BaAg2SiS3Se in Cmm2
functional: HSE06
V/N: 24.1 Å3/atom

fluorite TiO2
functional: vdW-DF2
V/N: 9.9 Å3/atom
lab value: TiO2 (P42/mnm): volume = 10.40 Å³/atom (diffraction)

PuRuB4 in Cmmm, ε_[010] = +2%, uniaxial
functional: PBEsol
remark: not the ground state
V/N: 10.0 Å3/atom

YCoAlGa in Cmc21
functional: vdW-DF-cx
V/N: 17.1 Å3/atom

Y4P3Bi in Pm-3m, at 0.5 GPa
functional: PBEsol
V/N: 24.0 Å3/atom

vacancy-ordered double perovskite Cs2PtI6
functional: PET-MAD-S 1.6 (machine-learned potential)
V/N: 42.4 Å3/atom
lab value: volume = 40.73 Å³/atom (diffraction)

BaRh3Pb2 in P6/mmm
functional: PBEsol
V/N: 21.6 Å3/atom

Nb7Ru in Im-3m, ε_[001] = +4.5%, uniaxial
functional: HISS
V/N: 17.4 Å3/atom